Computed values

Ba2AgB2O6 (space group C2/m), neutral O vacancy (site 1 of 2), 66-atom cell | HLE17 | density of states within about 0.4 eV of the Fermi level 0.126 states/eV per atom
Sr2ZnPAs (space group Cmc21), (110) surface, 16.3 Å film | r2SCAN+D3(BJ)-ATM | calculated band gap 1.0 eV
CaMgPt2Al (space group I-4m2), (100) surface, 8.2 Å film | HSE06 | work function 3.7 eV
(010) monoclinic Cu₂O₄SiZn surface (space group C2/m), 5.6 Å thick | HSE12 | electron affinity 2.9 eV
(100) orthorhombic Ca₂Ir₂Ni surface (space group Immm), 4.3 Å thick | r2SCAN | surface energy 1.3 J/m²
CuIn₂Ni₂, film, in (11-20) orientation,, ~8 Å thick, indexed on the ordered crystal's axes, outermost In replaced by Sn | SOGGA | calculated band gap 0.0 eV
Sr3PdSn3Bi2 (space group P-62m), (10-10) surface, 21.2 Å film | HSE06 | work function 2.9 eV
TiCu2Al (space group Fm-3m), Pt substituting for Cu, 1 in 16 | r2SCAN-L | density of states within about 0.4 eV of the Fermi level 0.431 states/eV per atom
MgAg2GaF7 (space group Imma), O substituting for F (next to 1 Ga), 1 in 28 | HSE06 | lattice constant a 7.306 Å | lattice constant b 10.32 Å | lattice constant c 7.643 Å | mean distance from the doped site to its nearest neighbour 1.955 Å | change in volume per atom -1.318 %
Ga3NPSb (space group Imm2), (100) surface, 3.7 Å film | r2SCAN | mean distance to the nearest neighbour 2.139 Å | distance between the film's outermost nuclei 4.688 Å | shortest distance between two atoms 1.844 Å
hexagonal AsC₂SbTa₄ (space group P-6m2) | HSE06 (remark: doubtful: it includes the strain energy of another functional's geometry) | formation energy -0.6 eV per atom
MnNiSn (space group P63/mmc) | PET-OMat-S (machine-learned potential) | elastic constant C44 29.57 GPa | Poisson's ratio (Hill average) 0.383 | longitudinal speed of sound in a polycrystal 3.981 km/s | transverse speed of sound in a polycrystal 1.736 km/s | elastic Debye temperature 235.9 K
monoclinic As₂Ga₃InN₂ (space group Pm), neutral As_N defect (next to 3 Ga and 1 In), supercell of 32 atoms | HSE06 | density of states within about 0.4 eV of the Fermi level 0.046 states/eV per atom
CuAl2-type FeGe₂ | PBEsol | density of states within about 0.4 eV of the Fermi level 0.550 states/eV per atom | spin polarisation near the Fermi level -30.44 % | largest spin moment on one atom 1.194 μB [experiment: ordered moment = 1.2 μB (tetragonal Al2Cu type, for Fe)]
tetragonal AgMgPd₂ (space group P4/mmm), neutral V_Mg defect, supercell of 32 atoms | r2SCAN | density of states within about 0.4 eV of the Fermi level 0.348 states/eV per atom
orthorhombic In₃Sr₅ (space group Fmmm), Cd_In defect (site 1 of 3), on 1 of 12 sublattice sites | HSE06 | substitution energy 0.6 eV